Q: What does DFT-PBEsol give for VTaTe4 (P2/m)?
A: The average volume per atom is 25 Å3/atom.

Q: What does HSE06@PBE give for Br2OPbSn (Immm)?
A: The calculated E_g is 2.2 eV.

Q: What does DFT-PBE give for alpha-ThSi2-type strontium disilicide ([001] axis strained uniaxially by +2.4%)?
A: The average volume per atom is 23 Å3/atom.
When unstrained SrSi2 (I41/amd) is measured, the volume is 22.63 Å³/atom (diffraction).

Task: estimate the DFT-PBEsol result for BiSb3SeTe5 (Imm2) (+1.5% biaxial strain in the (001) plane).
Answer: density of states N(E) averaged over approximately E_F ± 0.2 eV 0.573 states/eV per atom, strain energy E_s 3.271 meV per atom and average in-plane stress (tensile positive) 1.081 GPa

Task: estimate the SevenNet-l3i5 (machine-learned potential) result for FeLiS2 (P-3m1).
Answer: average volume per atom 14 Å3/atom

Q: What does r2SCAN+rVV10 give for CdMgO4Pb2 (I4mm) ((001)-plane biaxial strain: +1.6%, cell clamped out of plane)?
A: The electron band mass is 0.38 m0.

Task: estimate the GW (G0W0@PBEsol) result for BaO4Sn3 (Cm).
Answer: calculated E_g 1.2 eV

Task: estimate the SCAN result for N3Nb2Zr (C2/m).
Answer: density of states N(E) averaged over approximately E_F ± 0.4 eV 0.308 states/eV per atom

Q: What does DFT-PBEsol give for willemite-II silicon nitride?
A: The a-axis lattice constant is 6.452 Å, the density ρ is 3.469 g cm⁻³ and the mean nearest-neighbour (NN) spacing is 1.746 Å.
Measurements on Si3N4 (β, hexagonal, P63/m) find a density of 3.19 g/cm³ (theoretical density).

Q: What does DFT-PBE give for ordered HgS0.5Se0.5 (P3m1) (remark: doubtful)?
A: The second-order elastic constant C44 is 11.97 GPa, the isotropic Poisson ratio (VRH) is 0.362, the v_L (polycrystal) is 2.947 km/s, the polycrystalline transverse sound velocity is 1.369 km/s and the elastic Debye temperature θ_D is 149.5 K.

Task: estimate the DFT (LDA) result for As2In4PSb (P3m1).
Answer: lowest ω_opt(Γ) (< 0 if imaginary) 30.08 cm^-1

Task: estimate the optB88-vdW result for CaFCl (P4/nmm) (-0.75% biaxial strain in the (001) plane).
Answer: average volume per atom 17 Å3/atom
Experiment gives unstrained CaFCl (P4/nmm) a volume of 17.23 Å³/atom (diffraction).